DFT results

Within r²SCAN, Al₄PAs₃ [#38] is found to have a cell volume per atom of 22.2 Å3/atom.

Within SevenNet-0 (machine-learned potential), Ir2P5O12 [C2/m] is found to have a cell volume per atom of 14.6 Å3/atom.

MnAgGa₂ [#123] was studied in MACE-MPA-0 (machine-learned potential), where its cell volume per atom equals 15.4 Å3/atom.

FePt₃Ni₂ [#65] was studied in SevenNet-0 (machine-learned potential), where its cell volume per atom equals 13.5 Å3/atom.

NiCO3 [R-3c] was studied in MACE-MPA-0 (machine-learned potential) (remark: not the ground state), where its cell volume per atom equals 9.2 Å3/atom. Experiment gives it a volume of 9.05 Å³/atom (diffraction).

Within PET-OMat-S (machine-learned potential), Mg12Zn2In3Ga [P-6] (+3% biaxial strain in the (10-10) plane) is found to have a cell volume per atom of 22.2 Å3/atom.

Mn₂Cr₃AlS₈ [#166] was studied in HISS, where its cell volume per atom equals 18.6 Å3/atom.

Within rev-vdW-DF2, fluorite-type SnO₂ is found to have a cell volume per atom of 11.2 Å3/atom. In experiments on SnO2 (P42/mnm), the volume is 11.92 Å³/atom (diffraction).

PbGe₃ [#122] was studied in LAK, where its cell volume per atom equals 29.0 Å3/atom.

Within r²SCAN, GaBiV₂O₈ [#2] is found to have a cell volume per atom of 11.7 Å3/atom.

TiCo₂NiSi₅ [#156] was studied in GFN1-xTB (tight binding), where its cell volume per atom equals 14.0 Å3/atom.

Within PET-MAD-S 1.6 (machine-learned potential), Ba₃Ge₄ [#65] (under biaxial strain of -1% in the (001) plane) is found to have a cell volume per atom of 31.0 Å3/atom. In the lab, unstrained Ba3Ge4 (Cmmm) shows a volume of 31.12 Å³/atom (diffraction).

YSeO₃F [#2] was studied in SevenNet-l3i5+D3(BJ) (machine-learned potential), where its cell volume per atom equals 16.8 Å3/atom.

C4H7BrINTe2 [Cc] was studied in GGA-PBEsol, where its cell volume per atom equals 15.9 Å3/atom.

Within PET-MAD-S 1.6 (machine-learned potential), CdMoIr₂ [#123] is found to have a cell volume per atom of 15.6 Å3/atom.

Sc2In3YP6 [P3m1] was studied in r²SCAN, where its cell volume per atom equals 20.6 Å3/atom.

In2GaAlN4 [Imm2] was studied in GGA-PBEsol, where its cell volume per atom equals 13.3 Å3/atom.

Within r²SCAN, Ta₂Ru₂Al [#127] is found to have a cell volume per atom of 16.5 Å3/atom.

Ag₈Ge [#139] was studied in GFN1-xTB (tight binding), where its cell volume per atom equals 18.6 Å3/atom.

Within r²SCAN, SrBiCuS2Se [Cmcm] is found to have a cell volume per atom of 24.1 Å3/atom.

ZrTi3O8 [Pm] (+1.2% uniaxial strain along [010]) was studied in PET-MAD-S 1.6 (machine-learned potential), where its cell volume per atom equals 12.2 Å3/atom.

Within HSE, BaCo₂Ge [#194] is found to have a cell volume per atom of 23.2 Å3/atom.

Within PET-OMat-S (machine-learned potential), Li₂AgIn [#216] is found to have a cell volume per atom of 17.9 Å3/atom. In the lab, Li2AgIn (F-43m) shows a volume of 17.74 Å³/atom (diffraction).

Within GGA-PBEsol, ErZrCo₂ [#225] is found to have a cell volume per atom of 16.2 Å3/atom.

In₄AlAs₅ [#8] (under biaxial strain of +1.5% in the (100) plane) was studied in r²SCAN, where its cell volume per atom equals 27.8 Å3/atom.

Within HSE06+D3(BJ), Se [R-3m] (at 4 GPa) is found to have a cell volume per atom of 21.8 Å3/atom. In the lab, Se (P21/c) at ambient pressure shows a volume of 29.81 Å³/atom (299 K, diffraction).

Within PET-OMat-S (machine-learned potential), Co₂NiPt₂ [#160] is found to have a cell volume per atom of 13.1 Å3/atom.

Within GGA-PBEsol, ZnIn2SnP4 [Fmm2] is found to have a cell volume per atom of 23.8 Å3/atom.

Within HSE, Hf₄Ru₅Zn [#123] is found to have a cell volume per atom of 16.2 Å3/atom.

Within GGA-PBEsol, Zr₄GaSnC₂ [#187] is found to have a cell volume per atom of 17.1 Å3/atom.

Within GGA-PBEsol, MgZnNa₄Si₂Se₈ [#38] (P = 2 GPa) is found to have a cell volume per atom of 25.2 Å3/atom.

BaSrYVO₆ [#82] was studied in PET-OMAD-S (machine-learned potential), where its cell volume per atom equals 13.4 Å3/atom.